Calculated properties

DFT (r2SCAN) predicts that ZnPd3Li2 in P4/mmm, No. 123 has a formation energy of -0.50 eV per atom.

MACE-MPA-0+D3(BJ) (machine-learned potential) predicts that IrLa6O12 in R-3, No. 148 (under uniaxial strain of +0.8% in the [0001] direction) has a lowest optical phonon at the zone centre (negative if imaginary) of 85.12 cm⁻¹.

DFT-PBEsol gives Sn2Ge3S2Te3 in Cm, No. 8 a lowest optical phonon at the zone centre (negative if imaginary) of 34.96 cm⁻¹.

SevenNet-0 (machine-learned potential) predicts that V2CGe in C2/m, No. 12 (remark: doubtful: the cell is unstable against strain in DFT) has a shear modulus (Hill average) of 40.76 GPa, a Young's modulus (Hill average) of 113.5 GPa, a Poisson's ratio (Hill average) of 0.392, a longitudinal speed of sound in a polycrystal of 5.972 km/s, a transverse speed of sound in a polycrystal of 2.515 km/s and an elastic Debye temperature of 369.6 K.

MACE-MPA-0 (machine-learned potential) predicts that InNi5Te in P4/mmm, No. 123 has a volume of 14.3 Å³ per atom.

HSEsol+SOC gives TiKO3 in C2/m, No. 12 (at the lattice parameters of KHfO3) a calculated smallest direct gap of 3.239 eV.

DFT (r2SCAN) gives Ga2BP3 in P3m1, No. 156 (remark: doubtful) a mean electron effective mass of 0.38 electron masses.

hybrid DFT (HSE06) predicts that ordered Sn0.5Si0.5O2 in C2221, No. 20 has a calculated smallest direct gap of 5.062 eV.

DFT-PBEsol gives MgAlInS4 in P222 a formation energy of -1.00 eV per atom.

HISS+SOC predicts that CuNiTe in F-43m, No. 216 (-1% isotropic strain within the (001) plane) has a density of states within about 0.2 eV of the Fermi level of 0.361 states/eV per atom, a mean Fermi velocity of 8.235 10⁵ m/s, an energy relative to the unstrained cell of 0.647 meV/atom and a mean in-plane stress, positive in tension of -0.741 GPa.

PET-OMat-S (machine-learned potential) predicts that MgTlBiCl6 in P312 has an elastic constant C44 of 5.72 GPa, a Poisson's ratio (Hill average) of 0.331, a longitudinal speed of sound in a polycrystal of 2.537 km/s, a transverse speed of sound in a polycrystal of 1.274 km/s and an elastic Debye temperature of 133.4 K.

hybrid DFT (HSE06) predicts that alpha-IrV in Cmmm, No. 65 (under uniaxial strain of -2.4% in the [010] direction) (remark: without LO-TO splitting) has a highest zone-center phonon frequency of 395 cm⁻¹.

WC predicts that YCsS2 in P63/mmc, No. 194 has a lowest optical phonon at the zone centre (negative if imaginary) of 46.61 cm⁻¹.

SOGGA gives Al3BN4 in P-43m, No. 215 a calculated band gap of 3.13 eV.

DFT-PBEsol predicts that In2CdGeO6 in R-3, No. 148 has a bulk modulus of 143 GPa.

DD-RSH-CAM gives TaNaOCl4 in C2, No. 5 a calculated smallest direct gap of 5.317 eV.

PET-OMat-S (machine-learned potential) predicts that ordered Si0.5Ge0.5 in R-3m, No. 166 (+1% isotropic strain within the (11-20) plane) has a volume of 22.4 Å³ per atom.

DFT (r2SCAN) gives Ca3BN3 in P4/mmm, No. 123 a volume of 14.6 Å³ per atom. Measurements on Ca3BN3 (P4/mmm) find a volume of 14.78 Å³/atom (diffraction).

AM05 gives SrZn2O3 in Immm a calculated band gap of 1.25 eV.

hybrid DFT (HSE06) predicts that InNaRb2I4 in P2/m, No. 10 has a formation energy of -1.35 eV per atom.

DFT-PBEsol predicts that AlIn3P2Sb2 in Pmm2, No. 25 has a bulk modulus of 56 GPa.

optB88-vdW gives RbY2InS4 in P-6m2 a volume of 26.4 Å³ per atom.

PET-OMAD-S (machine-learned potential) predicts that InLuTe2 in R3m, No. 160 has an elastic constant C44 of 24.67 GPa, a Poisson's ratio (Hill average) of 0.286, a longitudinal speed of sound in a polycrystal of 2.583 km/s, a transverse speed of sound in a polycrystal of 1.413 km/s and an elastic Debye temperature of 149.4 K.

OFR2 predicts that D023 InPd3 (-2% isotropic strain within the (100) plane) (remark: doubtful: the average over energy may be far from the value at the Fermi level itself, and can even change the other way) has a density of states within about 0.2 eV of the Fermi level of 0.383 states/eV per atom.